Task: estimate the PBEsol result for Sr2CrCoO6 in P4/mmm.
Answer: net magnetization 0.30 μ_B/atom

Experimentally, unstrained NiFe (alloy, Fm-3m) has a saturation moment per atom of 1.64 μB (magnetic induction).
Task: estimate the WC result for NiFe in P4/nmm (-1% biaxial strain in the (110) plane).
Answer: net magnetization 1.54 μ_B/atom

Q: What does PBE give for κ-Fe3AlC in Pm-3m?
A: The net magnetization is 0.60 μ_B/atom.

Experiment gives Fe3Al (Fm-3m) a saturation moment per atom of 1.3 μB.
Task: estimate the PBEsol result for D03-ordered triiron aluminide.
Answer: net magnetization 1.54 μ_B/atom

Task: estimate the AM05 result for CrMoN2 in P-3m1 (on the lattice of NbMoN2).
Answer: net magnetization 0.00 μ_B/atom

Q: What does r2SCAN give for VCr2GaO6 in C2?
A: The net magnetization is 0.00 μ_B/atom.

Q: What does PBE give for Co2InGe in Fm-3m?
A: The net magnetization is 0.34 μ_B/atom.

Task: estimate the PBE result for BaVS3 in P63/mmc.
Answer: net magnetization 0.15 μ_B/atom

Q: What does HSE06 give for pyrophanite (MnTiO3) in R-3?
A: The net magnetization is 1.00 μ_B/atom.

When NiPt (disordered, Fm-3m) is measured, the saturation moment per atom is 0.25 μB (disordered, vibrating sample magnetometer).
Task: estimate the LAK result for L10 NiPt in P4/mmm.
Answer: net magnetization 0.68 μ_B/atom

Q: What does PW91 give for HgMnSe2 in R3m?
A: The net magnetization is 1.25 μ_B/atom.

Q: What does PBEsol give for CdCuO2 in P3m1?
A: The net magnetization is 0.07 μ_B/atom.

Task: estimate the r2SCAN+rVV10 result for Rh2CoPtAl4 in Cmmm.
Answer: net magnetization 0.16 μ_B/atom

Q: What does r2SCAN give for Mo3ReS4Se4 in P-6m2?
A: The net magnetization is 0.07 μ_B/atom.

Q: What does PBE+rVV10L give for a two-dimensional (2D) nanosheet of ordered TiCl1.5Br1.5 (+0.5% biaxial strain in its plane)?
A: The net magnetization is 0.25 μ_B/atom.

Q: What does PBEsol give for IrCuF8 in Imm2 (-0.75% uniaxial strain along [100])?
A: The net magnetization is 0.20 μ_B/atom.

Task: estimate the WC result for a sheet of CuCrO4 (remark: doubtful).
Answer: net magnetization 0.04 μ_B/atom

Task: estimate the r2SCAN result for RbBaMnO3 in Cmce.
Answer: net magnetization 0.67 μ_B/atom

Task: estimate the TPSS result for manganese monotelluride in P63/mmc (+1.2% biaxial strain in the (0001) plane).
Answer: net magnetization 0.00 μ_B/atom

Task: estimate the HSE03 result for BaSrFeBiO6 in F-43m (remark: not the ground state).
Answer: net magnetization 0.31 μ_B/atom

Q: What does rSCAN give for PdPtNi2 in P4mm?
A: The net magnetization is 0.53 μ_B/atom.

Task: estimate the HSE06 result for lithium manganese dioxide in P-1 (-4.5% biaxial strain in the (001) plane).
Answer: net magnetization 0.00 μ_B/atom

Q: What does LAK give for lithium niobate-type TiFeO3?
A: The net magnetization is 0.80 μ_B/atom.

Q: What does PBE+U give for ilmenite cobalt titanium trioxide?
A: The net magnetization is 0.00 μ_B/atom.

Task: estimate the LDA result for CsMnF3 in Pm-3m (on the lattice of CsTiF3).
Answer: net magnetization 1.00 μ_B/atom

Task: estimate the LDA result for Ni4TiSnO8 in F-43m (remark: not the ground state).
Answer: net magnetization 0.57 μ_B/atom

Q: What does PBEsol give for CoPtPdNi in Pm (-1% biaxial strain in the (001) plane)?
A: The net magnetization is 0.81 μ_B/atom.

Q: What does MS2 give for a sheet of VSeTe?
A: The net magnetization is 0.33 μ_B/atom.

Q: What does r2SCAN give for Mn2AlGa2 in Cmmm?
A: The net magnetization is 1.29 μ_B/atom.

Q: What does optB88-vdW give for ordered FeS0.25Te0.75 in Pmm2 (+2% biaxial strain in the (100) plane, other dimensions held) (remark: doubtful)?
A: The net magnetization is 0.54 μ_B/atom.

Q: What does WC give for La3TiO6 in P-62m?
A: The net magnetization is 0.07 μ_B/atom.

Q: What does HSE06 give for cobalt metastannate in R-3 (remark: not the ground state)?
A: The net magnetization is 0.00 μ_B/atom.